{"formula": "neodymium osmium arsenide (NdOs4As12)", "sg": "Im-3", "xc": "r2SCAN meta-GGA", "orbital-resolved DOS at EF for Nd 5d (eV⁻¹ per Nd atom)": 0.15, "orbital-resolved DOS at EF for Os 5d (eV⁻¹ per Os atom)": 0.89, "orbital-resolved DOS at EF for As 4s (eV⁻¹ per As atom)": 0.012, "orbital-resolved DOS at EF for As 4p (eV⁻¹ per As atom)": 0.37}
{"formula": "CH2N5Rb", "sg": "Pnma", "xc": "HSE06 hybrid DFT", "theoretical E_gap [eV]": 5.5}
{"formula": "Y-Rh-Ir-Al compound Y2RhIrAl4", "sg": "Amm2", "xc": "r2SCAN meta-GGA", "orbital-resolved DOS at EF for Y 4d (eV⁻¹ per Y atom)": 0.82, "orbital-resolved DOS at EF for Rh 4d (eV⁻¹ per Rh atom)": 0.36, "orbital-resolved DOS at EF for Ir 5d (eV⁻¹ per Ir atom)": 0.39, "orbital-resolved DOS at EF for Al 3p (eV⁻¹ per Al atom)": 0.49}
{"formula": "thallium gold vanadium chloride (TlAuVCl6)", "sg": "P1", "xc": "r²SCAN+U+rVV10", "formation energy [eV per atom]": -1.0}
{"formula": "scandium platinum selenide (Sc2PtSe)", "sg": "Cmcm", "xc": "r2SCAN meta-GGA", "elastic constant C11 [GPa]": 151, "elastic constant C12 [GPa]": 50.6, "elastic constant C13 [GPa]": 102, "elastic constant C22 [GPa]": 153, "elastic constant C23 [GPa]": 80.4, "elastic constant C33 [GPa]": 145}
{"formula": "cesium lithium rhodium oxide (Cs2Li2RhO4)", "sg": "Immm", "xc": "r2SCAN meta-GGA", "effective hole mass parallel to a [m_e]": 2.3, "effective mass of holes in the b direction [m_e]": 13}
{"formula": "LiN3", "sg": "C2/m", "measured": "bulk modulus = 19.1 GPa (equation of state)", "xc": "r2SCAN meta-GGA", "dE_g/dP [meV/GPa]": 10.8, "theoretical volumetric deformation potential of the energy gap [eV]": -0.38, "theoretical logarithmic volume derivative of the minimum direct bandgap [eV]": 0.05, "inverse volume compressibility [GPa]": 34.8}
{"formula": "potassium thallium mercury bromide (K2Tl2HgBr6)", "sg": "C2/m", "xc": "r²SCAN+rVV10", "shortest Hg–Br distance [Å]": 2.83, "shortest K–Br distance [Å]": 3.23, "shortest Tl–Br distance [Å]": 3.23}
{"formula": "cesium scandium antimonide (Cs3ScSb2)", "sg": "Ibam", "xc": "r²SCAN+rVV10", "formation energy [eV per atom]": -0.8}
{"formula": "rubidium lead molybdenum fluoride (RbPb2MoF8)", "sg": "P2/m", "xc": "r²SCAN+U", "separation of the two highest valence bands in the VBM spin channel [eV]": 0.00}
{"formula": "Fe-Rh compound Fe5Rh", "sg": "P4/mmm", "xc": "r2SCAN meta-GGA", "wavelength of the dip in R(λ) [nm]": 470, "reflectance at the dip [%]": 53}
{"formula": "Al4Sr11BaO16F4", "sg": "P422", "xc": "r2SCAN meta-GGA", "bulk modulus B0 [GPa]": 100}